DFT results

formula & symmetry & case & theory & remark & calculated energy band gap [eV] & expt. \\
\hline
monoclinic SnGe$_{2}$Si & No. 8 & - & HSE06 hybrid DFT & - & 0.45 & - \\
trigonal SnSi$_{7}$C$_{8}$ & No. 156 & - & GLLB-SC & - & 1.43 & - \\
Co2PtNi2 & R-3m & - & r2SCAN+rVV10 & - & 0.00 & - \\
orthorhombic Zr$_{2}$HfSiO$_{8}$ & No. 65 & - & DFT (PBEsol) & - & 2.44 & - \\
orthorhombic Ca$_{6}$SiGeO$_{2}$ & No. 44 & uniaxial strain ε = +2.4% along [100] & DFT (PBEsol) & doubtful: the gap is so narrow that the bands may be crossed or inverted & 0.08 & unstrained Ca6SiGeO2 (alloy, Pnma): band gap 0.84 eV (diffuse reflectance) \\
hexagonal B$_{2}$NP & No. 187 & - & PBE+D3 & - & 0.00 & - \\
tetragonal Zn$_{2}$SSe & No. 115 & biaxial ε$_{∥}$ = +3%, (100) plane & PBE0@PBE & - & 3.07 & - \\
BaPbTi2O6 & P4/mmm & - & HSE06 hybrid DFT & - & 3.13 & - \\